First-principles data

PBE run on Au2Lu in I4/mmm finished: volume = 20.4 Å³ per atom
MACE-MPA-0 (machine-learned potential) run on RuS2 in P42/mnm finished: volume = 17.5 Å³ per atom [observed: RuS2 (Pa-3): volume = 14.72 Å³/atom (diffraction)]
r2SCAN run on niningerite (magnesium sulphide) finished: volume = 17.5 Å³ per atom [observed: volume = 17.61 Å³/atom (diffraction)]
r2SCAN run on In2ScGaN4 in I-4m2 finished: volume = 11.7 Å³ per atom
PET-MAD-S 1.6 (machine-learned potential) run on BeTe in F-43m finished: volume = 22.7 Å³ per atom
bond-order (force field) run on hexagonal zinc telluride in P63mc, +1.6% [0001] uniaxial strain finished: volume = 27.6 Å³ per atom [observed: unstrained ZnTe (P63mc): volume = 27.59 Å³/atom (diffraction)]
optB88-vdW run on graphite (carbon) in P63/mmc, (0001) biaxial strain, ε = +1% finished: volume = 9.0 Å³ per atom [observed: unstrained C (P63/mmc): volume = 8.82 Å³/atom (diffraction)]
PET-OMAD-S (machine-learned potential) run on gray antimony (Sb), (0001) biaxial strain, ε = +1% finished: volume = 30.1 Å³ per atom [observed: unstrained Sb (R-3m): volume = 30.14 Å³/atom (diffraction)]
LDA run on ordered CdTe0.75S0.25 in P-43m finished: volume = 30.2 Å³ per atom
PBEsol run on lithium antimonide in Fm-3m, -1.6% [110] uniaxial strain finished: volume = 16.9 Å³ per atom [observed: unstrained Li3Sb (Fm-3m): volume = 17.75 Å³/atom (diffraction)]
r2SCAN run on gamma-CuTi-type AgTi finished: volume = 17.1 Å³ per atom [observed: AgTi (P4/mmm): volume = 17.17 Å³/atom (diffraction)]
PET-MAD-S 1.6 (machine-learned potential) run on alpha-titanium in P63/mmc, P = 3 GPa finished: volume = 16.9 Å³ per atom [observed: Ti (P63/mmc) at ambient pressure: volume = 17.64 Å³/atom (diffraction)]